Computed values

When bulk AgGaO2 (β, cristobalite structure, Pna21) is measured, the band gap is 2.18 eV. According to LDA, a (1 0 0) slab of beta-AgGaO2 (thickness t = 5.5 Å) has a calculated band gap of 0.65 eV.

At the PBEsol level, the (100) surface of Pd7BiTe2 in I4/mmm (4.3 Å film) shows a surface energy of 0.89 J/m².

According to r2SCAN+SOC, a (1 0 1) slab of Pt4GaSn in P4/mmm (thickness t = 13.7 Å) has a work function of 4.64 eV.

At the PBEsol+D3(BJ) level, Zn substituting for B (4-fold site) in α-potassium octahydrotriborate (8.33% Zn substitution) shows a net spin moment of the cell of 1 μB and a largest spin moment on one atom of 0.142 μB.

At the SevenNet-l3i5 (machine-learned potential) level, the P_N defect (next to 2 In and 4 Sc) in YSc2In3N6 in Pmmm (sublattice concentration 1/12) shows a substitution energy of 1.52 eV.

According to AM05, the V_N (q = 0) defect (next to 6 Sc) in YSc4AlN6 in Pm (24-atom supercell, referenced to the pure elements) (remark: doubtful: it includes the strain energy of another functional's geometry) has a defect formation energy of 4.05 eV.

At the optB88-vdW level, Cd substituting for In (site 2 of 4) in In4Al4P3As5 in Cm (1 in 8) (remark: doubtful: it includes the strain energy of another functional's geometry) shows a substitution energy of 0.71 eV.

At the LDA level, ZrTiN2 in P4mm shows a density of states within about 0.4 eV of the Fermi level of 0.402 states/eV per atom.

At the HSE06 level, a (1 1 0) slab of Ru4PdSi5 in P4/mmm (thickness t = 6.2 Å) (remark: doubtful: it includes the strain energy of another functional's geometry) shows a surface energy of 1.59 J/m².

According to HISS, a (1 1 0) slab of Ta5W in P4/mmm (thickness t = 9.2 Å) (remark: doubtful) has a density of states within about 0.2 eV of the Fermi level of 0.614 states/eV per atom.

According to HSE06+D3(BJ), the V_Te (q = 0) defect in RhTe6Cl3 in R-3c (40 atoms/cell) has a calculated widest gap near the Fermi level of 1.545 eV and a calculated gap between filled and empty levels of 1.545 eV.

According to PBEsol, the Si_Pd (q = 0) defect (site 3 of 3) in Pd3NiSi4 in Pm (32 atoms/cell) has a density of states within about 0.4 eV of the Fermi level of 0.310 states/eV per atom.

According to r2SCAN, Hf substituting for Zr (14-fold site) in Zr6TiBi2 in P-62m (5.56% Hf) has a density of states within about 0.4 eV of the Fermi level of 0.745 states/eV per atom.

According to MS-B86bl, the (110) surface of Cd2SSe in I-42d (8.4 Å film) has an ionization potential of 5.80 eV.

Experiment gives LaNbO4 (C2/c) a volume of 13.95 Å³/atom (diffraction). At the HSE06 level, LaNbO4 in Cmc2_1 shows a volume of 13.6 Å³ per atom.

At the rev-vdW-DF2 level, the V_Si (q = 0) defect (14-fold site) in TiTaNi2Si2 in Amm2 (24 atoms/cell) shows a density of states within about 0.4 eV of the Fermi level of 0.676 states/eV per atom.